When tetragonal PbTiO3 in P4mm (+4.5% biaxial strain in the (110) plane) is calculated with GLLB-SC, the computed lowest direct band-gap energy E_dir is 4.056 eV.

We ran DFT (PBEsol) on Sr2Bi2O7 in #74 (uniaxial [001] strain of -1.6%) and found that its E_strain is 1.898 meV/atom and its stress along the uniaxial loading direction (positive for tension) is -2.532 GPa.

When Sr2Na2AsPO8 in #38 is calculated with MACE-MPA-0 (machine-learned potential) (remark: without LO-TO splitting), the highest Γ-point phonon frequency is 1010 cm^-1.

When Ba2CoAuN in #123 is calculated with HSE06 hybrid DFT, the average volume per atom is 23.3 Å^3/atom.

We ran TASK on CdHgZn2S4 in #160 and found that its computed Eg is 1.94 eV.

We ran r2SCAN meta-GGA on Zn2Sn2S3Se in #160 (remark: doubtful: it relaxed to a cell whose proportions differ from the given one's by over 8%) and found that its formation energy from the elements is -0.56 eV atom⁻¹.

When KAgO in P4/nmm is calculated with WC, the average volume per atom is 17.0 Å^3/atom. As measured, KAgO (I-4m2) has a volume of 22.34 Å³/atom (diffraction).

When In4Al3PAs6 in #160 is calculated with TM, the computed lowest direct band-gap energy E_dir is 0.748 eV.